Computed values

Formula  Symmetry  System  Theory  Volume per atom [Å^3/atom]  experiment
rhombohedral Cd2HgZnS4  R3m  +1% uniaxial strain parallel to [1-100]  vdW-DF-C09  24  -
BaCa2P2  P-3m1  +1.5% uniaxial strain along [11-20]  rev-vdW-DF2  31  -
tetragonal Zr5Ru3  P4/mmm  -  DFT (PBEsol)  18  -
trigonal MgSrAu2Zn2  P-3m1  -  DFT-LDA  20  -
Ga2Al2P3Sb  C2  at 3 GPa  GFN1-xTB (tight binding)  22  -
hexagonal NaAlSbH  P63mc  -  r2SCAN meta-GGA  22  -
orthorhombic Sc3InN4  Pmmm  -  SCAN+rVV10  12  -
tetragonal YAg2Ga2  I4/mmm  -  mBEEF  20  -
monoclinic Zr3Mo3C4  C2  -  r2SCAN meta-GGA  13  -
trigonal AlB2N3  P3m1  -  DFT-LDA  7  -
tetragonal SrYZn  P4/nmm  -  r2SCAN meta-GGA  32  -
cubic AlN  F-43m  -  DFT (PBEsol)  10  AlN (P63mc): volume 10.43 Å³/atom (diffraction)